First-principles data

| formula | space group | system | functional | remark | result | experimental value |
|---|---|---|---|---|---|---|
| MgZn2O3 | Cm | Cd substituting for Zn (site 2 of 4), 1 in 12 | r2SCAN | - | calculated max. energy gap near E_F 1.826 eV; calculated energy separation between the highest filled and lowest empty states 1.826 eV | MgZn2O3 (alloy, P63mc): band gap 3.99 eV (film, optical transmission) |
| TiGe3O8 | Imm2 | - | LDA | - | average nearest-neighbor distance around Ge (CN = 4) 1.835 Å | - |
| Hf2TiSe6 | C2/m | 2D sheet, 1L | optB88-vdW | - | E_form -1.3 eV atom⁻¹ | - |
| hexagonal CdS | - | - | HSE06@PBE | - | calculated energy gap 2.0 eV | band gap 2.42 eV (bulk) |
| HfTa2C3 | P-3m1 | (10-10) face, d_slab = 11.0 Å | PBEsol | - | DOS near E_F (about ±0.2 eV) 0.286 states/eV per atom | - |
| NaI | I4/mmm | substitutional Hg impurity at the Na site (Hg_Na), (001)-oriented, in-plane biaxial strain of -1.2%, 1 of 16 sites doped | PET-OMat-S (machine-learned potential) | - | substitution energy E_sub 2.7 eV | - |
| Ti2GaAs3 | P-6m2 | - | PET-OMAD-S (machine-learned potential) | - | E_form -0.5 eV atom⁻¹ | - |
| NiZnSn2 | P-3m1 | (10-10) face, d_slab = 11.0 Å | PBE | - | surface energy per unit area 0.7 J m-2 | - |
| InGaAlSb3 | P3m1 | (11-20) face, d_slab = 4.4 Å | PBEsol | - | calculated lowest direct bandgap 1.265 eV | - |
| SnBiSbTe4 | - | neutral Te monovacancy (V_Te) (next to 3 Sb and 3 Sn) in a sheet, 28 atoms per supercell | PBEsol | - | calculated energy separation between the highest filled and lowest empty states 0.091 eV | - |
| TlI | Fm-3m | (001) surface, 14.2 Å film | PBE | - | average nearest-neighbor distance 3.406 Å; extent of the slab's atomic coordinates along the surface normal 10.52 Å; minimum interatomic distance 3.388 Å | - |
| A-type La2O3 | - | - | PBEsol | - | cell volume per atom 16 Å³/atom | La2O3 (Ia-3): volume 18.62 Å³/atom (diffraction) |
| Cd3Se2Te | P3m1 | (11-20) face, d_slab = 4.4 Å | HSEsol | - | calculated lowest direct bandgap 2.728 eV | - |
| HfTi5N6 | P-3m1 | neutral Ti vacancy (site 1 of 3), 48-atom cell | PBEsol | - | DOS near E_F (about ±0.4 eV) 0.365 states/eV per atom | - |
| YbScSi2 | Amm2 | at a (100) biaxial strain of +0.75%, indices referred to the ordered structure's axes | PBE | doubtful | DOS near E_F (about ±0.4 eV) 0.566 states/eV per atom | - |
| V2MoO8 | - | substitutional Hf impurity at the vanadium site (Hf_V) (site 2 of 2) in a sheet, 1/6 substitution | r2SCAN | doubtful | E_vac − E_VBM 8.8 eV | - |
| β-Si3N4 | - | - | LDA | - | cell volume per atom 10 Å³/atom | volume 10.40 Å³/atom (295 K, diffraction) |
| ordered AlSe0.5S0.5 | R3m | 2D sheet, 2 layers thick | HSE06@PBE | doubtful | electron affinity 3.8 eV | - |
| CaMn2O4 | C2/c | - | PBE | - | lattice constant a 8.190 Å; b-axis lattice constant 9.743 Å; c 5.797 Å | - |
| A-type Sc2O3 | - | (0001) face, d_slab = 11.1 Å | PBE | - | electron affinity 3.0 eV | - |
| B2 NiMn | Pm-3m | - | vdW-DF-cx | - | calculated energy gap 0.0 eV | NiMn (L1_0, P4/mmm): band gap 0 eV (a metal, no gap) |
| CuGaTe2 | R-3m | (11-20) face, d_slab = 8.1 Å | rSCAN | - | WF 5.0 eV | - |
| MgCdS2 | P3m1 | (11-20) surface, 6.1 Å film | r2SCAN | - | E_vac − E_VBM 6.4 eV | - |
| MgZnGe2O6 | Cm | - | rigid-ion Morse (force field) | - | VRH shear modulus G 55.56 GPa; VRH Young's modulus 146.4 GPa; Γ-point frequency of the computational cell's topmost phonon branch 925.0 cm⁻¹; ν (Hill average) 0.318; polycrystalline longitudinal sound velocity 6.409 km s⁻¹; S-wave velocity of the polycrystalline material 3.313 km s⁻¹ | - |